DFT results

lanthanum yttrium oxide (LaYO3) (Ibca, no. 73)
functional: derived from HSE06, and from the study of doping limits (r²SCAN, against HSE06's band edges)
width of the Fermi-level window between the doping limits: 4.24 eV

Cu3SbS4 (Pmn21, no. 31), neutral vacancy on the Cu sublattice
functional: DFT (r2SCAN)
change in total supercell magnetisation on introducing a vacancy: 0.00 μ_B

β-Sn (I41/amd)
functional: r²SCAN+rVV10
volume per atom: 27 Å3/atom
observed: volume = 27.05 Å³/atom (diffraction)

Pd4Pt4Cd (I4/mmm), (301) surface
functional: RPBE
carbon adsorption energy calculated with the RPBE functional: 1.845 eV
CH3 adsorption energy (RPBE): 0.64 eV
RPBE adsorption energy of C relative to that of CH3: 1.21 eV